Calculated properties

At the PW91 level, Sr2Cu3O4I2 in I4/mmm (remark: doubtful) shows a net moment of 0.00 μB per atom. According to r2SCAN, Na4FeO3 in Cc (spins ferromagnetic) has a net moment of 0.50 μB per atom. At the r2SCAN level, NbCr2O6 in Aea2 shows a net moment of 0.56 μB per atom. According to HSE06, InCrO$_{3}$ in R3c, no. 161 (+2% biaxial strain in the (11-20) plane) has a net moment of 0.60 μB per atom. At the PBE+U level, YV$_{2}$O$_{6}$ in C2, no. 5 shows a net moment of 0.11 μB per atom. According to PBE, MnFePd6 in P4/mmm has a net moment of 1.11 μB per atom. As measured, unstrained CaIrO3 (Cmcm) has a saturation moment per atom of 0.008 μB (polycrystal, 5 K, SQUID magnetometry). According to RPBE, post-perovskite CaIrO$_{3}$ (+1% biaxial strain in the (001) plane, other dimensions held) has a net moment of 0.11 μB per atom. According to PBEsol, La$_{3}$Fe$_{2}$AlO$_{9}$ in Cmmm, no. 65 has a net moment of 0.40 μB per atom. At the r2SCAN level, Co$_{2}$Tc$_{2}$O$_{7}$ in I4$_{1}$/amd, no. 141 shows a net moment of 0.05 μB per atom. At the PBE level, BaCuCoAs$_{2}$ in I-4m2, no. 119 (-1% biaxial strain in the (001) plane) shows a net moment of 0.17 μB per atom. At the PBE level, CoAl in Pmm2, no. 25 (-1.5% uniaxial strain along [001]) shows a net moment of 0.39 μB per atom. At the PW91 level, BaMoS$_{3}$ in P6$_{3}$/mmc, no. 194 (+1.6% biaxial strain in the (11-20) plane) shows a net moment of 0.26 μB per atom. At the PBE level, LiLaVO$_{4}$ in P4/nmm, no. 129 (spins alternating (100) planes) shows a net moment of 0.00 μB per atom. According to LAK, Mn$_{2}$P in P-62m, no. 189 has a net moment of 1.74 μB per atom. At the revPBE level, FePtNi$_{6}$ in Pmm2, no. 25 shows a net moment of 0.87 μB per atom. At the LDA level, NiVAs$_{2}$ in Pmn2$_{1}$, no. 31 shows a net moment of 0.00 μB per atom. According to LDA, PbSrRu$_{2}$O$_{6}$ in P4mm, no. 99 has a net moment of 0.28 μB per atom. According to r2SCAN, Co2CuAl3 in C2/m (-3.6% biaxial strain in the (001) plane) has a net moment of 0.33 μB per atom. At the LDA level, CuIn$_{2}$Al$_{3}$O$_{8}$ in Cm, no. 8 (+0.8% biaxial strain in the (001) plane) shows a net moment of 0.01 μB per atom. At the r2SCAN level, Sc2Fe4O9 in P21/c shows a net moment of 0.00 μB per atom. According to r2SCAN, CdMnSe$_{2}$ in P-3m1, no. 164 (remark: not the ground state) has a net moment of 1.25 μB per atom. According to r2SCAN, BaSrRu$_{2}$O$_{6}$ in P4/mmm, no. 123 has a net moment of 0.42 μB per atom. According to r2SCAN, Ba$_{6}$ZnV$_{2}$O$_{12}$ in C2/m, no. 12 has a net moment of 0.00 μB per atom. According to PBEsol, VNbO$_{4}$ in P-42$_{1}$m, no. 113 (-1.6% biaxial strain in the (110) plane) has a net moment of 0.33 μB per atom. Experimentally, WCoBa2O6 (Fm-3m) has a saturation moment per atom of 0.21 μB (in a saturating field, 1.6 K, pulsed-field magnetization). At the LAK level, double perovskite WCoBa₂O₆ shows a net moment of 0.30 μB per atom. Experiment gives VPt3 (Pm-3m) a saturation moment per atom of 0.025 μB (4.2 K, high-field magnetization to 150 kOe). At the PBEsol level, L12 VPt$_{3}$ shows a net moment of 0.32 μB per atom. At the PBE+D3(BJ) level, VSnSe$_{4}$ in P2/m, no. 10 (+3.6% uniaxial strain along [001], other dimensions held) shows a net moment of 0.13 μB per atom. According to PBE+U, LiCo$_{2}$F$_{6}$ in P4$_{2}$nm, no. 102 has a net moment of 0.11 μB per atom. According to PBEsol, MnZn in Pm-3m, no. 221 has a net moment of 1.40 μB per atom. Experiment gives unstrained CoPd (alloy, Fm-3m) a saturation moment per atom of 1.165 μB (magnetic induction). At the RPBE level, CoPd in R-3m, no. 166 (-0.5% uniaxial strain along [0001]) shows a net moment of 1.07 μB per atom. At the LDA level, MgGe$_{2}$TiTe$_{5}$ in P3m1, no. 156 shows a net moment of 0.00 μB per atom. According to r2SCAN, Co$_{3}$Ag in Pmmm, no. 47 (+3% biaxial strain in the (001) plane) has a net moment of 1.44 μB per atom.